formula; space group; case; method; remark; result; expt.
defect chalcopyrite zinc gallium sulfide; -; -; DFT (PBEsol); without LO-TO splitting; top optical phonon 362 cm⁻¹; -
calcium carbodiimide (CaCN₂); R3̄m, No. 166; -; DFT (PBEsol); -; computed band gap 3.54 eV; -
K2SrC2O6; R-3m; -; HSE06@PBE; -; computed band gap 5.80 eV; -
brucite MgH2O2; P-3m1; +1.2% shear strain between [11-20] and [1-100]; PET-MAD-S 1.6+D3(BJ) (machine-learned potential); -; "energy relative to the unstrained cell 0.205 meV/atom; shear stress 0.742 GPa"; -
tetragonal GeS2; I-42d; -; HSE06@PBE; -; computed smallest direct gap 3.740 eV; -
dipalladium silicide (Pd₂Si); Fm3̄m, No. 225; -; DFT (PBEsol); -; energy of formation -0.66 eV per atom; Pd2Si (P-62m): formation enthalpy = -240 kJ/mol (298 K)
HfWNbC₃; P3m1, No. 156; -; PET-OMAD-S (machine-learned potential); -; volume 11.1 Å³ per atom; -
germanium(II) sulfide (GeS); R3m, No. 160; -; DFT (PBEsol); -; "density 4.495 g/cm³; mean distance to the nearest neighbour 2.552 Å; lattice constant a 3.759 Å; lattice constant c 9.482 Å; mean distance from the S site to its 6 nearest neighbours 2.691 Å"; GeS (amorphous): density = 3.31 g/cm³
zinc-blende CdTe; F-43m; +2.4% biaxial strain in the (001) plane; PET-OMAD-S (machine-learned potential); -; "energy relative to the unstrained cell 4.659 meV/atom; mean in-plane stress, positive in tension 0.898 GPa"; -
body-centered cubic columbium; -; -; DFT-LDA; -; volume 17.2 Å³ per atom; volume = 18.56 Å³/atom (diffraction)
ordered Ta₀.₅Nb₀.₅B; P4/mmm, No. 123; lattice fixed to that of TaNbC₂; r2SCAN meta-GGA; -; "density of states within about 0.2 eV of the Fermi level 0.174 states/eV per atom; mean Fermi velocity 5.966 10⁵ m/s"; -
akimotoite (magnesium metasilicate); -; at 6 GPa; GLLB-SC; -; computed band gap 10.21 eV; MgSiO3 (enstatite, Pbca) at ambient pressure: band gap = 8.8 eV (300 K, normal-incidence specular reflectance)
TlYTe₂; R3̄m, No. 166; lattice fixed to that of KYTe₂; DFT (PBEsol); -; "mean distance to the nearest neighbour 3.174 Å; mean distance from the Tl site to its 6 nearest neighbours 3.438 Å"; -
ordered Ga₀.₂₅Al₀.₇₅Sb; P4̄m2, No. 115; -; GLLB-SC; doubtful; mean electron mass 0.16 electron masses; -
Hg4Te3S; P-43m; -; r2SCAN meta-GGA; -; volume 33.1 Å³ per atom; -
GaAlSb2; P-4m2; +1.2% biaxial strain in the (001) plane; rSCAN; -; computed smallest direct gap 0.668 eV; -